Crystal; Space group; Case; Method; Remark; Result; experimental value
half-Heusler TiNiSn; F-43m, No. 216; -; RPBE; -; unit-cell parameter a 6.000 Å; a = 5.94 Å (half-Heusler)
huntite-type GdFe3(BO3)4; -; -; AM05, Reuss's bound, as under hydrostatic pressure; -; bulk modulus K 156 GPa; -
α-quartz-type GaAsO4; P3121, No. 152; -; PBE+D3; -; V/N 13.9 Å³ per atom; volume = 13.63 Å³/atom (293 K, diffraction)
demicheleite-(I) (BiSI); Pnma; on the r2SCAN+rVV10 structure; HSE06; it relaxed far from the starting structure; theoretical direct gap Eg^dir 2.50 eV; smallest direct gap = 1.63 eV (room-temperature photoluminescence peak)
perovskite RbCoF3; -; -; r2SCAN0; -; E_form -3.00 eV atom⁻¹; -
Cd4As2Br3; Pa-3, No. 205; -; r2SCAN+D3; -; V/N 28.0 Å³ per atom; volume = 27.95 Å³/atom (150 K, diffraction)
CsCuS6; P-1; on the r2SCAN+rVV10 structure; an optimally tuned hybrid with spin-orbit coupling; -; theoretical direct gap Eg^dir 2.55 eV; band gap = 2.2 eV
filled skutterudite LaFe4Sb12; -; -; r2SCAN+D4; -; unit-cell parameter a 9.131 Å; a = 9.139 Å